Calculated properties

rev-vdW-DF2 run on trigonal ZrPt₂Se₆ (P3̄m1, no. 164), +2.4% biaxial strain in the (0001) plane finished: theoretical band gap = 0.00 eV
r²SCAN run on cubic GeTe (Fm3̄m, no. 225), on the lattice of MnTe finished: theoretical band gap = 0.00 eV; vs expt.: unstrained GeTe (R3m): optical gap 0.8 eV (crystalline, approximate absorption edge, probably Burstein-shifted above the true gap)
HSEsol run on orthorhombic ordered Sn₂.₂₅Si₀.₇₅O₄ (C222, no. 21) finished: theoretical band gap = 1.91 eV
HSE06@PBE run on wurtzite ZnSe (P63mc) finished: theoretical band gap = 2.37 eV; vs expt.: band gap 2.8 eV (wurtzite, 300 K, direct)
HSE run on tetragonal KLaTi₂O₆ (I4̄2m, no. 121), on the lattice of KLaZr2O6 finished: theoretical band gap = 2.97 eV
HSEsol run on orthorhombic VS (Cmcm, no. 63) (remark: doubtful: a missing or small moment may come from starting with too little spin, or none) finished: theoretical band gap = 0.00 eV
GGA-PBEsol run on spinel MgIn2O4 (Fd-3m) finished: theoretical band gap = 1.92 eV
HSE06@PBE run on trigonal MgCd₂ZnO₄ (P3m1, no. 156) finished: theoretical band gap = 1.80 eV
r²SCAN run on cubic Nd₃Tl (Pm3̄m, no. 221) finished: theoretical band gap = 0.00 eV
r²SCAN+D3(BJ) run on α-SnO, +1.2% biaxial strain in the (001) plane finished: theoretical band gap = 0.27 eV; vs expt.: unstrained SnO (P4/nmm): band gap 0.7 eV (indirect, optical absorption)
PW91 run on ZrSn2SiO8 (P3m1) finished: theoretical band gap = 2.76 eV
HSE06+SOC run on CuPt-ordered InGaSb2 (R3m), -1% uniaxial strain along [11-20] (remark: doubtful: the step to a band edge, which was taken from another method's bands, may not hold here) finished: theoretical band gap = 0.00 eV; vs expt.: unstrained Ga0.5In0.5Sb (alloy, F-43m): band gap 0.34 eV
PBE0 run on trigonal TiSiC₂ (P3m1, no. 156), -2% biaxial strain in the (0001) plane finished: theoretical band gap = 2.18 eV
HSE03 run on ZrTi3O8 (P2), -0.8% uniaxial strain along [001] finished: theoretical band gap = 4.16 eV
BLYP run on tetragonal BaSrZr₂O₆ (P4/mmm, no. 123), +2.4% biaxial strain in the (001) plane finished: theoretical band gap = 3.16 eV
HSE03 run on hexagonal BN (P6̄m2, no. 187), +2.25% shear strain between [1-100] and [0001] finished: theoretical band gap = 5.42 eV; vs expt.: unstrained BN (P-6m2): optical gap 6.04 eV (deep-UV cryogenic micro-photoluminescence of the exciton)